DFT results

Compound & Symmetry & System & Theory & Remark & Result & experiment \\
\hline
orthorhombic yttrium monotelluride (YTe) & Cmcm & - & DFT (r2SCAN) & - & bulk modulus 58 GPa & YTe (phase not stated): bulk modulus 67 GPa \\
monoclinic K2GaAlSn4 & P21 & - & DFT (r2SCAN) & - & G 30 GPa; Young's modulus 71 GPa & - \\
rhombohedral Y8Ir13Cu3 & R-3m & - & Meep, on r²SCAN & - & image contrast of the mask's dense lines 94.8 %; mask-induced best-focus difference between two pitches 7.0 nm & - \\
Rb3ReO5 & P-3 & (10-10) surface & DFT (r2SCAN) & perhaps lowered by a distortion & surface energy σ 0.24 J m-2 & - \\
Hf4Ni4Ga2SbAs & I-42m & - & DFT (r2SCAN) & - & total magnetic moment per atom 0.00 μ_B/atom & - \\
rhombohedral antimony selenide & R-3m & - & r²SCAN+rVV10 & - & G 22 GPa; Young's modulus 55 GPa & - \\
rhombohedral CdSc8Hf3Zr4N16 & R3m & - & r²SCAN, from the optical spectrum & - & ħω_p (Drude) 4.54 eV & - \\
AgTe4 & C2 & - & hybrid DFT (HSE06) & - & calculated bandgap 0.66 eV & - \\
hexagonal tungsten trioxide (WO3) & P6 & - & DFT (r2SCAN) & - & volume per atom 14.2 Å3/atom & WO3 (P21/c): volume 13.24 Å³/atom (diffraction) \\
wurtzite AlSb & P63mc & temperature: 300 & hybrid DFT (HSE06) & - & largest principal value of the lattice thermal conductivity tensor at room temperature (HSE06, phonon BTE) 49.49 W/m·K; isotopically pure mean κ_L at room temperature (HSE06, BTE) 51.22 W/m·K; fraction of the scattering of heat-carrying phonons arising from four-phonon (4ph) processes in an HSE06 Boltzmann transport calculation at room temperature 22.9 %; κ-weighted median phonon MFP (HSE06, BTE, 300 K) 289.2 nm; a-axis lattice thermal conductivity at room temperature (BTE, HSE06) 49.49 W/m·K; κ_L along b at room temperature (BTE, HSE06) 49.49 W/m·K & AlSb (F-43m): thermal conductivity 56 W/(m K) (300 K) \\
cubic BeIn2S4 & Fd-3m & - & DFT (r2SCAN) & - & formation energy from the elements -0.81 eV per atom & - \\
cubic Mg4Se3S & P-43m & temperature: 300 & Boltzmann equation in the hybrid HSE06 & - & HSE06-BTE ⟨κ_l⟩ at room temperature 16.60 W/m·K; κ_L along the lowest-κ_L direction (HSE06, 300 K) 16.6 W/m·K; anisotropy factor κ_lat(max)/κ_lat(min) at room temperature from the BTE with the HSE06 hybrid functional 1.00; phonon ⟨Γ/ω⟩ at room temperature (HSE06, BTE) 0.77 %; HSE06 BTE fraction of phonon thermal conductivity arising from intermode tunneling at room temperature 1.30 % & - \\
orthorhombic Pt3Zn2Ga & Pmmm & spin-orbit: if heavy & the bands' velocities (r²SCAN, with PBEsol's spin-orbit correction) & - & plasma energy ħω_p calculated with r2SCAN, including any SOC shift 6.60 eV & - \\
CsSrI3 & Cmcm & - & DFT (r2SCAN) & - & G 6 GPa; Young's modulus 16 GPa & - \\
orthorhombic indium sulfide (In2S3) & Fddd & - & DFT (r2SCAN) & - & volume per atom 23.1 Å3/atom & In2S3 (R-3c): volume 21.83 Å³/atom (diffraction) \\
tetragonal AcMg2Si2 & P4/mmm & - & DFT-PBEsol & - & D_calc 4.94 g/cm3; energy relative to competing phases -19 meV/atom; N(E_F) 0.31 per eV per atom & - \\